Computed values

rutile TiO2 [P42/mnm], (100) surface, 9.2 Å film | HSE03 | calculated lowest direct bandgap: 3.783 eV; vs experimental value: bulk TiO2 (rutile, P42/mnm): smallest direct gap = 3.2 eV
ordered AlP$_{0.8}$As$_{0.2}$ [#82] | HSE06 | calculated lowest direct bandgap: 2.712 eV
zinc-blende SiGe [F-43m], (110) surface, 9.8 Å film, hydrogen-capped | HSE06@PBE | calculated lowest direct bandgap: 1.674 eV
(11-20)-oriented ordered CdSe$_{0.5}$Te$_{0.5}$ surface [#160], t$_{film}$ = 4.5 Å | LDA | calculated lowest direct bandgap: 1.992 eV
CdI2-type hafnium diselenide, ultrathin sheet, 2 ML | HSE06@PBE | calculated lowest direct bandgap: 2.373 eV; vs experimental value: bulk HfSe2 (1T, P-3m1): smallest direct gap = 2.02 eV (reflectivity)
(100)-oriented BiMgK surface [#129], t$_{film}$ = 4.9 Å | HSE06@PBE | calculated lowest direct bandgap: 1.204 eV; vs experimental value: bulk BiMgK (P4/nmm): band gap = 0.02 eV (single crystal, 5.2 K, scanning tunnelling spectroscopy)
In5GaN6 [P31m], (10-10) surface, 10.4 Å film | GGA-PBEsol | calculated lowest direct bandgap: 0.486 eV
lithium nitride hydride, thin (001)-oriented layer, thickness ≈ 10 Å, Ag substituted for the outermost Li | PBE0@PBE | calculated lowest direct bandgap: 2.863 eV
4H-SiC [P63mc], (10-10) surface, 10.7 Å film, hydrogen-capped | HSE06@PBE | calculated lowest direct bandgap: 3.577 eV; vs experimental value: bulk SiC (cubic, F-43m): smallest direct gap = 6.0 eV (300 K)
RbCsGeF$_6$ [#216] | HSE06@PBE | calculated lowest direct bandgap: 8.248 eV
ordered In$_{0.5}$Ga$_{0.5}$Se [#160] | PBE0@PBE | calculated lowest direct bandgap: 1.597 eV
epsilon-GaTe [P-6m2], sheet, 3 layers | HSE06@PBE | calculated lowest direct bandgap: 1.717 eV; vs experimental value: GaTe (P63/mmc): smallest direct gap = 1.45 eV (film, optical transmission)
(100)-oriented lithium calcium silicate surface [#121], t$_{film}$ = 5.0 Å | HSE06@PBE | calculated lowest direct bandgap: 5.204 eV
InN [F-43m], (110) surface, 5.4 Å film | HSE06 | calculated lowest direct bandgap: 1.450 eV; vs experimental value: bulk InN (zincblende, F-43m): band gap = 0.61 eV (direct)
(110)-oriented ordered PbS$_{0.25}$Se$_{0.75}$ surface [#123], t$_{film}$ = 6.0 Å | GGA-PBE | calculated lowest direct bandgap: 1.390 eV
gallium antimonide, thin (110)-oriented layer, thickness ≈ 11 Å, P substituted for the outermost Sb | HSE06@PBE | calculated lowest direct bandgap: 0.648 eV